PBE run on ZrWC(11-20) slab (P3m1, #156), 6.3 Å thick layer finished: theoretical band gap = 0.00 eV
PET-MAD-S 1.6 (machine-learned potential) run on Ti2TaWN2 (P4mm), (110) surface, 4.3 Å film finished: surface energy = 1.75 J/m2
r2SCAN run on Ca3Hf3Al2C2 (P-4m2, #115), W_Hf center (12-fold site), 16.7% W-doped finished: density of states within about 0.4 eV of the Fermi level = 0.396 states/eV per atom
r2SCAN run on CoIrNi2Si8 (C2/m, #12) finished: density of states within about 0.4 eV of the Fermi level = 0.182 states/eV per atom
PBE run on NbSiC2 (R3m), Al substituting for Si, 14.3% Al finished: density of states within about 0.4 eV of the Fermi level = 0.372 states/eV per atom
PBE run on Al3InN4 (P-43m, #215), V_Al^0 center, supercell of 32 atoms finished: mean outward shift of the defect site's first shell of neighbours = 0.333 Å, largest shift of a host atom = 0.343 Å
PBEsol run on In5N2P3(100) slab (Imm2, #44), 3.9 Å thick layer finished: mean distance to the nearest neighbour = 2.239 Å, distance between the film's outermost nuclei = 3.382 Å, shortest distance between two atoms = 2.065 Å
HSE06@PBE run on Sr2HfPbO6 (P4/mmm) finished: theoretical band gap = 3.56 eV
WC run on rock-salt tantalum carbide(001) slab (Fm-3m, #225), 11.1 Å thick layer finished: density of states within about 0.2 eV of the Fermi level = 0.324 states/eV per atom
PBEsol run on MnCoPdNi(110) slab (Pmm2, #25), 6.3 Å thick layer finished: surface energy = 1.98 J/m2
r2SCAN run on TiMoN2 (P-6m2), O substituting for N, 1 in 18 finished: density of states within about 0.4 eV of the Fermi level = 0.281 states/eV per atom
rev-vdW-DF2 run on W4SSe7 (Cm, #8), 2D slab, 2-layer slab (remark: doubtful) finished: ionization energy = 5.08 eV
PET-OMat-S (machine-learned potential) run on NiAgIn3(11-20) slab (P3m1, #156), 4.6 Å thick layer finished: surface energy = 0.57 J/m2
r2SCAN run on HfZr2TiO8 (I-42m, #121), V_Zr^0 center, 24-atom supercell, referenced to the pure elements (remark: doubtful: it includes the strain energy of another functional's geometry) finished: formation energy = 16.11 eV
PBEsol run on Si8Ge6SnC (Cm, #8) finished: density = 4.032 g/cm³, mean distance to the nearest neighbour = 2.275 Å, lattice constant a = 12.67 Å, lattice constant b = 7.718 Å, lattice constant c = 9.142 Å, β of the conventional cell = 133.2 °
r2SCAN run on hawleyite (cadmium sulfide) (remark: doubtful: it includes the strain energy of another functional's geometry) finished: formation energy = -0.79 eV/atom; vs experiment: formation enthalpy = -147.6 kJ/mol (powder, 298 K, oxide melt drop solution calorimetry)